First-principles data

hexagonal cesium magnesium chloride by HSE06 → calculated band gap 6.48 eV; vs measured: band gap 8.5 eV
AlBN2 (space group P3m1, No. 156) by HSE06@PBE → calculated band gap 5.55 eV
wurtzite BP (space group P63mc) by PBEsol → calculated band gap 0.83 eV; vs measured: BP (F-43m): band gap 2.1 eV (indirect)
lead fluoride (PbF2) (space group P2_12_12_1, No. 19), in the unit cell of SnF2 by PBEsol → calculated band gap 4.13 eV; vs measured: unstrained PbF2 (CaF2 type, Fm-3m): band gap 5.0 eV (approximate)